Simulation summary

formula; space group; system; functional; remark; result; experiment
TaNb₂VO₁₀; Amm2; +2% biaxial strain in the (100) plane, other dimensions held; PBEsol; -; "E_strain 7.844 meV/atom; half-trace of the in-plane stress tensor (compression negative) 4.039 GPa"; -
Cu2AsBr; P3m1; -3% uniaxial strain along [11-20]; PBE; -; mean atomic volume 21.0 Å3/atom; -
Sr₂AlBiO₆; Fm-3m; -; r2SCAN; -; computed smallest valence-to-conduction band gap at the same k-point 0.813 eV; -
SnHfO₄; P-42₁m; +3% uniaxial strain along [110], other dimensions held; PBEsol; -; computed Eg 2.29 eV; -
chalcopyrite MgSiN₂; -; -; PBEsol; without LO-TO splitting; ω_max(Γ) 866 cm^-1; MgSiN2 (wurtzite-derived orthorhombic, Pna21): highest zone-centre phonon 1026 cm⁻¹ (powder, Raman)
Ga2AsBi; P-4m2; -2.25% biaxial strain in the (110) plane; PBE+D3(BJ); -; "E_strain 7.147 meV/atom; half-trace of the in-plane stress tensor (compression negative) -1.927 GPa"; -
CsCl-type NiAl; -; -0.8% biaxial strain in the (111) plane; PBEsol; -; "a-axis lattice constant 2.852 Å; D_calc 6.135 g/cm^3; average nearest-neighbor distance ⟨dNN⟩ 2.463 Å; min. Al–1NN distance 2.463 Å; maximum distance from Al to its first-shell neighbors 2.490 Å; relative change in the (111) interplanar spacing 0.439 %"; "unstrained NiAl (B2, Pm-3m): a = 2.865 Å (powder, mechanically alloyed from Ni-40Al-5Nb-5C, coexisting with NbC, probably Ni-rich); unstrained NiAl (Pm-3m): density 5.86 g/cm³"
Al₂Cu; P4/mmm; -; r2SCAN+rVV10; -; mean atomic volume 15.8 Å3/atom; Al2Cu (I4/mcm): volume 14.96 Å³/atom (diffraction)
Mn₃AlC; Pm-3m; spins ferromagnetic; WC; doubtful: it includes the strain energy of another functional's geometry; heat of formation -0.24 eV atom⁻¹; -
Ba₂OsAlS₆; Fm-3m; -; PBEsol; without LO-TO splitting; ω_max(Γ) 446 cm^-1; -
ordered AlSb₀.₂₅As₀.₇₅; P-43m; -0.75% biaxial strain in the (001) plane; MACE-MPA-0+D3(BJ) (machine-learned potential); -; mean atomic volume 23.9 Å3/atom; -
HfSiC₂; P6₃mc; -; PBE; doubtful; reciprocal of the direction-averaged inverse hole effective mass 1.139 mₑ; -
TaSnS2Se2; P-6m2; -; optB88-vdW; -; DOS near EF (about ±0.2 eV) 0.451 states/eV per atom; -
CsTlCl₂; P-3m1; on the lattice of CsTlBr2; PBE; without LO-TO splitting; ω_max(Γ) 118 cm^-1; -
L12 Ni3Pt; Pm-3m; -; r2SCAN; -; "stiffness matrix element C44 104.1 GPa; maximum atom-resolved spin moment 0.827 μB; ν (Hill average) 0.324; longitudinal sound velocity vl (polycrystalline) 5.180 km/s; transverse acoustic velocity vT in polycrystalline form 2.644 km/s; Debye temperature derived from elastic moduli 386.3 K"; -
BaC₈; Fddd; -; PBE; -; heat of formation -0.20 eV atom⁻¹; -
Fe₇PtMnNi₅; P4mm; -; MACE-MPA-0 (machine-learned potential); without LO-TO splitting; ω_max(Γ) 246 cm^-1; -
Al₃PAs₂; P3m1; at 2 GPa; PBEsol; -; "a-axis lattice constant 3.934 Å; lattice constant c 9.639 Å; D_calc 3.365 g/cm^3; average nearest-neighbor distance ⟨dNN⟩ 2.393 Å; min. As–1NN distance 2.422 Å; maximum distance from As to its first-shell neighbors 2.438 Å"; -
ScCu₂GaO₄; P-31m; -; PBEsol; -; heat of formation -1.88 eV atom⁻¹; -
Y₃ScO₆; P3m1; -; TPSS; doubtful: it includes the strain energy of another functional's geometry; heat of formation -3.57 eV atom⁻¹; -
ordered Ge₀.₅Sn₀.₅PbC; P3m1; on the lattice of GeTa2C2Sn; LDA; -; DOS near EF (about ±0.2 eV) 0.402 states/eV per atom; -
PbAlS₂F; P4/mmm; +2.25% shear strain between [001] and [100]; PBEsol; -; computed Eg 0.20 eV; -
BiVC₂; P6₃mc; +2.4% biaxial strain in the (0001) plane; SevenNet-0+D3(BJ) (machine-learned potential); "doubtful: it relaxed to a cell whose proportions differ from the given one's by over 8%; without LO-TO splitting"; ω_max(Γ) 791 cm^-1; -
ordered Hg₀.₅Zn₀.₅S; R3m; -; PET-OMat-S (machine-learned potential); -; min. optical phonon freq. at Γ (imag. as negative) 41.44 cm^-1; -
ordered Si₀.₅Sn₀.₅; R3m; -1% biaxial strain in the (0001) plane; PBEsol; -; "DOS near EF (about ±0.2 eV) 0.145 states/eV per atom; half-trace of the in-plane stress tensor (compression negative) -1.236 GPa"; -
In₂AlN₂P; Pm; -; PET-OMat-S (machine-learned potential); -; "arithmetic mean of the Voigt and Reuss shear moduli 42.05 GPa; Hill-averaged Young's modulus 110.4 GPa"; -
ordered PbZr₀.₅Ti₀.₅O₃; P4mm; +1.6% biaxial strain in the (001) plane; SevenNet-l3i5 (machine-learned potential); -; mean atomic volume 14.3 Å3/atom; -
Ti3Hf2C2N3; Imm2; -; r2SCAN; -; "a-axis lattice constant 3.120 Å; b 4.415 Å; lattice constant c 15.55 Å; D_calc 8.786 g/cm^3; average nearest-neighbor distance ⟨dNN⟩ 2.168 Å; min. Hf–1NN distance 2.208 Å"; -
LiPd₂Sb; Fm-3m; -; rev-vdW-DF2; -; "stiffness matrix element C44 47.93 GPa; ν (Hill average) 0.394"; -
TiWAl₂; P4/mmm; -; EAM (force field); without LO-TO splitting; ω_max(Γ) 276 cm^-1; -
Ba₂CuTe₃; P-6; -; PW91; -; DOS near EF (about ±0.2 eV) 0.965 states/eV per atom; -
zinc-blende ZnS; F-43m; +0.5% biaxial strain in the (111) plane; LDA; -; "E_strain 0.476 meV/atom; half-trace of the in-plane stress tensor (compression negative) 0.804 GPa"; -